| Crystal | Space group | Case | Functional | Remark | Result | measured |
|---|---|---|---|---|---|---|
| HfAgGe2 | P4/nmm | (101) surface, 10.7 Å film | DFT-PBEsol | - | surface energy 1.64 J/m2 | - |
| TbIr2B2 | Fddd | (100) surface, 8.7 Å film | DFT-PBEsol | - | magnetic moment 1.17 μB/atom | - |
| tetragonal VCr₇(100) surface | I4/mmm, #139 | 4.0 Å film | DFT-r2SCAN | - | mean distance to the nearest neighbour 2.267 Å; distance between the film's outermost nuclei 2.161 Å; shortest distance between two atoms 2.226 Å | - |
| orthorhombic BaEr₂NiO₅ | Immm, #71 | - | r2SCAN+SOC | - | largest spin moment on one atom 2.851 μB; largest orbital moment on one atom, in size 1.043 μB | ordered moment 7.9 μB (for Er, 4 K, neutron powder diffraction) |
| BaMnFeAs2 | I-4m2 | (100) surface, 7.9 Å film | DFT-r2SCAN | doubtful | density of states within about 0.2 eV of the Fermi level 0.515 states/eV per atom; spin polarisation near the Fermi level 36.18 % | - |
| NiTa2O6 | P42/mnm | Ge substituting for Ni, 1 in 4 | DFT-PBEsol | doubtful: the moment doesn't fit the electron count, so bands are partly filled on this k-mesh | net spin moment of the cell 4.462 μB; largest spin moment on one atom 1.384 μB | - |
| orthorhombic In₂Ga₅P₂As₅ | Imm2, #44 | neutral As-site vacancy (VAs) (site 3 of 5), 28-atom cell | DFT-r2SCAN | - | mean outward shift of the defect site's first shell of neighbours -0.210 Å; largest shift of a host atom 0.455 Å | - |
| orthorhombic Mo₂VReTe₈ | Pmm2, #25 | substitutional Br impurity at the Te site (Br_Te) (next to 2 Mo and 1 Re), 12.5% Br | DFT-r2SCAN | doubtful | net spin moment of the cell 1.293 μB | - |